MACE-MPA-0 (machine-learned potential) gives Li2NaSe2S7 in Imm2 (remark: doubtful: it relaxed to a cell whose proportions differ from the given one's by over 8%) an average volume per atom of 25 Å3/atom. r2SCAN+D3(BJ) gives Al2Mg2Te4Se in P-3m1 (uniaxial [1-100] strain of +0.5%) a calculated lowest direct bandgap of 1.489 eV. DFT-LDA gives V2Pt in Fmmm (remark: doubtful: it includes the strain energy of another functional's geometry) a formation energy per atom of -0.3 eV per atom. r2SCAN meta-GGA predicts that ZnCdMgO3 in P3m1 (biaxially strained by -1% in the (0001) plane) has a ΔE vs. the undeformed cell of 1.710 meV per atom and a mean in-plane stress (negative in compression) of -1.984 GPa. AM05 gives In3GaPAs3 in Amm2 a calculated electronic band gap of 0.0 eV. MN15 predicts that Zn3CdTe2Se2 in Pmm2 (remark: doubtful: it includes the strain energy of another functional's geometry) has an E_mix (ref. CdZn3Se4 and CdZn3Te4, both Pmm2) of 18.14 meV per atom. r2SCAN meta-GGA gives Al3Sc5N8 in Pmmm a calculated lowest direct bandgap of 0.836 eV. DFT (PBEsol) predicts that Cd2MgTe3 in Cmc21 has a formation energy per atom of -0.5 eV per atom. r2SCAN0 predicts that SnSr6GeNF in F-43m (lattice fixed to that of Sr6SnPbNF) has a calculated electronic band gap of 1.2 eV. OFR2 predicts that CuBiW2O8 in P1 (+1% biaxial strain in the (001) plane) has a calculated electronic band gap of 1.2 eV. When unstrained CuBiW2O8 (P1) is measured, the band gap is 1.97 eV (powder, band-edge photoluminescence). r2SCAN+SOC predicts that In3AlBi4 in Pm has an average volume per atom of 37 Å3/atom. LDA+SOC predicts that HfSeH2 in I4mm has a calculated lowest direct bandgap of 1.458 eV.